Computed values

## lonsdaleite (C) (P63/mmc), -1% biaxial strain in the (0001) plane
rSCAN results
volume: 5.5 Å³/atom
experiment: unstrained C (P63/mmc): volume = 5.66 Å³/atom (diffraction)